Compound, Symmetry, Functional, V/N [A^3/atom], experiment
BaRh2Ga2, No. 139, DFT (r2SCAN), 20.7, -
Ti2Sn3, No. 83, DFT (r2SCAN), 20.8, -
forsterite (magnesium orthosilicate), No. 62, DFT (r2SCAN), 10.3, "volume 10.37 Å³/atom (295 K, diffraction)"
Ca3Au7Sn2Ge2, No. 44, DFT (r2SCAN), 21.1, -